{"formula": "orthorhombic ErBiW2O9", "sg": "Pnma", "xc": "B3LYP", "mean atomic volume [Å^3/atom]": 14.0, "experiment": "volume = 13.79 Å³/atom (293 K, diffraction)"}
{"formula": "C15 CsBi2", "xc": "revPBE+D3", "mean atomic volume [Å^3/atom]": 37.5}
{"formula": "BiNbO4", "sg": "Pnna", "xc": "DFT (PBEsol)", "mean atomic volume [Å^3/atom]": 13.8, "experiment": "volume = 13.83 Å³/atom (diffraction)"}
{"formula": "Heusler Ni2TiGa", "sg": "Fm-3m", "xc": "optB86b-vdW", "mean atomic volume [Å^3/atom]": 12.5, "experiment": "volume = 12.71 Å³/atom (diffraction)"}